DFT results

According to GGA-PBE, GeSi5 (P3m1) (-2% uniaxial strain along [0001]) has a mean electron mass of 0.29 electron masses.

According to GGA-PBEsol, Sn (Pm-3m) (remark: doubtful) has a density of states within about 0.2 eV of the Fermi level of 0.569 states/eV per atom.

According to MACE-MPA-0 (machine-learned potential), Cd3S2Se (P3m1) has a volume of 27.6 Å³ per atom.

At the GGA-PBEsol level, marcasite-type RuSb2 (Pnnm) (+1.5% biaxial strain in the (100) plane) (remark: doubtful: the gap is so narrow that the bands may be crossed or inverted) shows a computed smallest direct gap of 0.512 eV. Measurements on unstrained RuSb2 (orthorhombic marcasite-type, Pnnm) find a smallest direct gap of 0.79 eV (single crystal, along c, infrared reflectivity).

According to HSE06@PBE, SrSnHf2O6 (P4/mmm) (P = 4 GPa) has a computed smallest direct gap of 4.249 eV.

According to SCAN, Ti3TaSi4 (Pmmm) (-3.6% uniaxial strain along [001]) has a density of states within about 0.2 eV of the Fermi level of 0.548 states/eV per atom.

At the LDA (VWN) level, hexagonal Pd2Si shows a density of states within about 0.2 eV of the Fermi level of 0.214 states/eV per atom.

According to rSCAN, CuInO2 (P4mm) has a density of states within about 0.2 eV of the Fermi level of 0.285 states/eV per atom and a mean Fermi velocity of 5.694 10⁵ m/s.

According to GGA-PBE, LiNbS2 (P-3m1) has a density of states within about 0.4 eV of the Fermi level of 0.328 states/eV per atom.

According to DFT-LDA, FeF2 (P4_2/mnm) (+2% uniaxial deformation along [110], cell otherwise fixed) (remark: not the ground state) has a net moment of 1.33 μB per atom. Experiment gives FeF2 (amorphous) a saturation moment per atom of 1.3 μB (film, approximate; saturated at high field, below 21 K, magnetization).

At the DFT-LDA level, MoSeTe (P-6m2) (biaxially strained by -4.5% in the (0001) plane, cell otherwise fixed) (remark: without LO-TO splitting) shows a top optical phonon of 355 cm⁻¹.

According to PBE+D4, CdZn2O3 (Imm2) (+1.5% biaxial strain in the (100) plane, other dimensions held) has an energy relative to the unstrained cell of 5.083 meV/atom and a mean in-plane stress, positive in tension of 3.893 GPa.